Computed values

## BrLuO (R-3m)
r2SCAN+rVV10 results
K0: 45 GPa

## Ca3Cu2O5 (Immm)
r2SCAN+U results
formation enthalpy: -2.31 eV atom⁻¹

## N8NbZr7 (Fm-3m)
r2SCAN meta-GGA results
mass per unit volume: 7.37 g/cc
energy above the convex hull of competing phases: 41 meV per atom
atomisation energy per atom: 7.11 eV atom⁻¹
N(EF): 0.34 per eV per atom

## HfO6Ti2 (210) surface (Pbcn)
r2SCAN meta-GGA results
surface energy: 1.30 J m-2

## MgZrN2 (R-3m)
r2SCAN meta-GGA results
net magnetization: 0.00 μ_B/atom

## beta-Cu2O7V2
r2SCAN+U results
remark: without LO-TO splitting
highest Γ-point phonon frequency: 986 cm⁻¹

## GaIn3LiP3STe (Imm2)
Slack's formula on r2SCAN+rVV10's elastic constants results
κ_lat at 300 K from Slack's equation: 2.6 W/m-K

## baddeleyite-type HfO2
PBE0 results
remark: without LO-TO splitting
highest Γ-point phonon frequency: 775 cm⁻¹
experiment: highest zone-centre phonon = 773 cm⁻¹ (Raman scattering)

## O3Sb2 (P212121)
r2SCAN meta-GGA results
formation enthalpy: -1.37 eV atom⁻¹
experiment: O3Sb2 (phase not stated): formation enthalpy = -165.4 kcal/mol (291 K)

## F7PSi (Pmn21)
r2SCAN+rVV10 results
modulus of rigidity (G): 4 GPa
Young's modulus E: 10 GPa

## H12Mg5Re2 (R-3m)
r2SCAN with the gap of HSE06, with independent particles results
film k at 633 nm: 0.00
real part of the film's complex refractive index at 633 nm: 2.38

## NaPd2Te3 (R3m)
r2SCAN meta-GGA results
formation enthalpy: -0.50 eV atom⁻¹